First-principles data

With DFT-PBE, we obtain for CaHfNi₂C₂ (#115) (ε_biax = -1% in the (001) plane) an atomic volume of 14.4 Å^3/atom.
With DFT-PBEsol, we obtain for SiC (Ama2) a N(E) within ~0.2 eV of EF of 0.190 states/eV per atom.
Calculations on MgCo2Sn2S2 (C2/m) (-1.5% biaxial strain in the (001) plane) with DFT-PBE yield a net spin moment of 0.10 μB/atom.
As measured, W (Im-3m) has a bulk modulus of 324 GPa. Calculations on α-wolfram with DFT-PBEsol yield a bulk elastic modulus of 337 GPa.
Calculations on Pb₃SiO (#221) with DFT-PBE (remark: without LO-TO splitting) yield a highest Γ-point phonon frequency of 105 1/cm.
With DFT-PBEsol, we obtain for NbRu (P4/mmm) (-2.4% uniaxial strain along [110]) an average transverse strain of 0.989 %.
With hybrid DFT (HSE06), we obtain for WMoO6 (Pmm2) (+1.5% biaxial strain in the (010) plane) a calculated VBM–CBM gap of 1.19 eV.
With PBE+D3(BJ)+SOC, we obtain for an isolated sheet of Sb₂SeTe₂ (uniaxial strain of +1% parallel to the shortest primitive vector) a calculated direct gap Eg,dir of 0.614 eV.
Measurements on MoSSe (P3m1) find an optical gap of 1.68 eV (film, 1 layer, photoluminescence). Calculations on MoSSe (#187) with DFT (r2SCAN) yield a calculated VBM–CBM gap of 0.70 eV.
With WC, we obtain for HfSiC₂ (#186) (under an applied pressure of 5 GPa) an atomic volume of 12.8 Å^3/atom.
With r2SCAN+D3(BJ), we obtain for In₃Ga₂AlP₆ (#8) a reciprocal of the direction-averaged inverse hole effective mass of 0.235 m₀.
Calculations on Cu₂InGaO₄ (#164) (ε_biax = -2% in the (101̄0) plane) with DFT-PBE yield a cell parameter along the c axis of 11.44 angstrom, a mass per unit volume of 6.179 g/cc, an average nearest-neighbour interatomic distance of 1.899 angstrom, a smallest first-neighbour distance of oxygen of 1.833 angstrom, a longest center-to-vertex distance in the O coordination polyhedron of 2.117 angstrom and a strain perpendicular to the (101̄0) plane of 2.187 %.
With DFT-PBE, we obtain for CoCu (#194) an unscreened plasma frequency along c of 5.699 eV, a directionally averaged resistivity–mean free path product of 6.578 10⁻¹⁶ Ω m², a ρλ perpendicular to the c-axis of 5.879 10⁻¹⁶ Ω m² and a product of resistivity and electron mean free path along the c direction of 8.631 10⁻¹⁶ Ω m².
Calculations on KCsClI (#123) with PET-OMAD-S (machine-learned potential) yield a formation energy per atom of -1.73 eV per atom.
Calculations on SnGeSi2O8 (C2) (-2% uniaxial strain along [100]) with DFT-PBE yield a longest center-to-vertex distance in the O coordination polyhedron of 1.771 angstrom and an average transverse strain of 0.379 %.
As measured, unstrained InP (F-43m) has a volume of 25.03 Å³/atom (diffraction). Calculations on zinc-blende indium monophosphide (#216) (ε_biax = -3% in the (001) plane) with DFT-PBE yield an atomic volume of 25.6 Å^3/atom.
Calculations on ordered Sn₀.₂Si₀.₃Ge₀.₅ (#44) with DFT (LDA) yield a bulk elastic modulus of 72 GPa.
Calculations on InGa2Al3N6 (P3m1) with DFT (r2SCAN) yield a formation energy per atom of -0.98 eV per atom.
Calculations on TaMnCoAl (#216) with SevenNet-0 (machine-learned potential) (remark: without LO-TO splitting) yield a highest Γ-point phonon frequency of 273 1/cm.
Calculations on Ru₄CuAl₅ (#187) with DFT-PBEsol yield a formation energy per atom of -0.38 eV per atom.
Calculations on Ba₂ZrPbO₆ (#87) (ε_biax = +0.8% in the (001) plane) with HSE06@PBE yield a calculated direct gap Eg,dir of 3.842 eV.
With DFT-PBEsol, we obtain for Ge₇C (#215) (ε_biax = +1.5% in the (001) plane) a mass per unit volume of 5.356 g/cc, an average nearest-neighbour interatomic distance of 2.241 angstrom, a smallest first-neighbour distance of carbon of 2.117 angstrom, a longest center-to-vertex distance in the C coordination polyhedron of 2.117 angstrom and a strain perpendicular to the (001) plane of -1.282 %.
Calculations on BaSrZr2S6 (P-6m2) with DFT-PBE yield an atomic volume of 25.2 Å^3/atom.
With DFT-PBE, we obtain for Pb₃MgO₄ (#123) (remark: doubtful: it includes the strain energy of another functional's geometry) a formation energy per atom of -1.24 eV per atom.
Calculations on LiAuCl₂ (#166) with HSE06+D4 yield a calculated direct gap Eg,dir of 2.929 eV.
Calculations on Zn₂SiGeP₄ (#7) with DFT-PBEsol yield a me* of 0.43 m₀.
With GFN1-xTB (tight binding), we obtain for Ga₄Al₂P₃As₃ (#156) (uniaxially strained by -0.5% along [112̄0]) an atomic volume of 22.6 Å^3/atom.
Calculations on Co3ZnC (Pm-3m) with DFT-PBE yield a net spin moment of 0.21 μB/atom.
With EAM (force field), we obtain for NiAl₇ (#12) an atomic volume of 15.2 Å^3/atom.
Calculations on cubic perovskite CaVO₃ (under an applied pressure of 12 GPa) with DFT-PBE yield an atomic volume of 10.4 Å^3/atom.
With DFT-PBE, we obtain for a sheet of WMoS4 a VBM depth below vacuum of 5.85 eV.
With DFT-PBE, we obtain for purple plague (AuAl2) (Fm-3m) (-1.6% uniaxial strain along [001]) a N(E) within ~0.2 eV of EF of 0.306 states/eV per atom, a ⟨vF⟩ of 10.77 10⁵ m/s, a strain energy of 0.935 meV atom⁻¹ and a σ_uniaxial (tensile > 0) of -1.085 GPa.